Simulation summary

At the r²SCAN level, Y9Al3SO2 in P-3m1 (+0.75% uniaxial strain along [0001]) shows a ⟨ε_⊥⟩ of -0.209 %.

At the HSE level, hexagonal Sn4C2TeSe in P-6m2, no. 187 (at a pressure of 9 GPa) shows a calculated energy gap of 0.00 eV.

According to HSE12, monoclinic SrCd5Se6 (strontium cadmium selenide) in C2/m, no. 12 has a calculated minimum direct band gap of 1.904 eV.

According to rev-vdW-DF2, trigonal Ge5S4Se6 in P3m1, no. 156 has an E_form of -0.19 eV atom⁻¹.

At the r²SCAN level, monoclinic H8Zn3P2O12 in P2_1/c, no. 14 shows an electron effective mass m* of 0.44 m_e.

At the r²SCAN level, trigonal InGa3As3Sb in P3m1, no. 156 shows an E_form of -0.33 eV atom⁻¹.

At the PBEsol+SOC level, Co7Al in Fm-3m shows a density of states within about 0.2 eV of the Fermi energy of 1.392 states/eV per atom, a largest atomic spin magnetic moment of 1.571 μB and a largest orbital moment magnitude on any atom of 0.080 μB.

According to MACE-MPA-0 (machine-learned potential), MgTiO3 in P4mm has an E_form of -2.89 eV atom⁻¹. Experimentally, MgTiO3 (R-3) has a formation enthalpy of -1570 kJ/mol, or -3.26 eV/atom (298 K, Kubaschewski's thermochemical tables).

At the PBEsol+D3(BJ) level, rhombohedral LaH2I in R-3m, no. 166 shows an electron effective mass m* of 1.53 m_e.

At the rev-vdW-DF2 level, triclinic C6H16Cu2N2O12 in P-1, no. 2 shows a volume of 9.3 Å^3/atom. When it is measured, the volume is 9.22 Å³/atom (293 K, diffraction).

According to GGA-PBEsol, tetragonal SrHfO3 in I4/mcm (remark: doubtful; without LO-TO splitting) has an ω_max(Γ) of 827 1/cm.

According to r2SCAN+D3(BJ), C2N2O6S2 in C2/c (at 6 GPa) has a min. optical phonon freq. at Γ (imag. as negative) of 83.17 1/cm.

At the GGA-PBEsol level, rhombohedral In5AsSb4 in R3m, no. 160 (biaxial ε_∥ = +1.5%, (0001) plane) shows a volume of 34.0 Å^3/atom.

At the DD-RSH-CAM level, Na2ZnSnSe4 in I-42m (at 1 GPa) shows a calculated energy gap of 2.68 eV.

At the EAM (force field) level, TaWMo2Co12 in P-6m2 shows a min. optical phonon freq. at Γ (imag. as negative) of -54.14 1/cm.

According to PET-MAD-S 1.6 (machine-learned potential), orthorhombic Sr4AuZn3 intermetallic in Pmm2, no. 25 has a volume of 30.6 Å^3/atom.

At the SevenNet-l3i5 (machine-learned potential) level, Mn5Co6In in Cmmm (remark: without LO-TO splitting) shows an ω_max(Γ) of 262 1/cm.

According to r²SCAN, tetragonal Sr2TeSe2 in I4/mmm, no. 139 has a volume of 31.2 Å^3/atom.

According to r²SCAN, orthorhombic Hf3Ta3Si4 (hafnium tantalum silicide) in Amm2, no. 38 has a volume of 16.7 Å^3/atom.

According to r²SCAN, triclinic Cu4ZnCdSi2S4Se4 in P1, no. 1 (uniaxially strained by -1% along [010]) has an orientationally averaged effective hole mass (harmonic average) of 0.486 m_e, a ΔE vs. the undeformed cell of 0.593 meV per atom and a σ_uniaxial (tensile > 0) of -0.844 GPa.

At the GGA-PBEsol level, c-boron nitride (biaxial ε_∥ = -2%, (111) plane) (remark: without LO-TO splitting) shows an ω_max(Γ) of 1115 1/cm. Experimentally, unstrained BN (zinc blende, F-43m) has a highest zone-centre phonon of 1055 cm⁻¹ (UV Raman).

According to r²SCAN, Cu2CdSiS2Se2 in Fmm2 has a Debye temperature from elastic constants of 291.1 K.

At the GGA-PBEsol level, hexagonal Sr2Ag2PSb in P-6m2, no. 187 shows an E_form of -0.74 eV atom⁻¹.

At the r²SCAN level, tetragonal MnFe3Se4 (manganese iron selenide) in P-42m, no. 111 shows a magnetic moment per atom of 0.12 μB/atom.

According to HSE, Na2CdPbO4 in P2/m has a calculated energy gap of 1.96 eV.

At the HSE level, tetragonal BaSr4Y4 intermetallic in I4/mmm, no. 139 (fixed BaSr4Ca4 cell) shows a density of states within about 0.2 eV of the Fermi energy of 1.853 states/eV per atom.

At the HSE level, rhombohedral La2AlTe (lanthanum aluminum telluride) in R-3m, no. 166 shows an incompressibility of 50 GPa.

At the r²SCAN level, tetragonal Sc5Ag4Al intermetallic in P4/mmm, no. 123 (biaxial ε_∥ = +1.5%, (100) plane) shows a unit-cell parameter c of 17.34 angstrom, a ρ of 5.663 g/cm3, a ⟨d_NN⟩ of 2.952 angstrom, a min. Al–1NN distance of 2.966 angstrom, a longest Al–neighbour distance in the first coordination sphere of 2.966 angstrom and a relative change in the (100) interplanar spacing of -1.986 %.

According to r²SCAN, orthorhombic Nb6MoCu5 intermetallic in Immm, no. 71 has a volume of 15.3 Å^3/atom.

According to MACE-MPA-0 (machine-learned potential), rhombohedral PbBi3Fe3TiO12 in R3, no. 146 has an incompressibility of 92 GPa.

At the EAM (force field) level, tetragonal Fe2CoPt2Ni intermetallic in P4mm, no. 99 (remark: without LO-TO splitting) shows an ω_max(Γ) of 292 1/cm.

According to PET-OMat-S (machine-learned potential), monoclinic In3GaTa4O16 (indium gallium tantalum oxide) in C2, no. 5 (remark: without LO-TO splitting) has an ω_max(Γ) of 791 1/cm.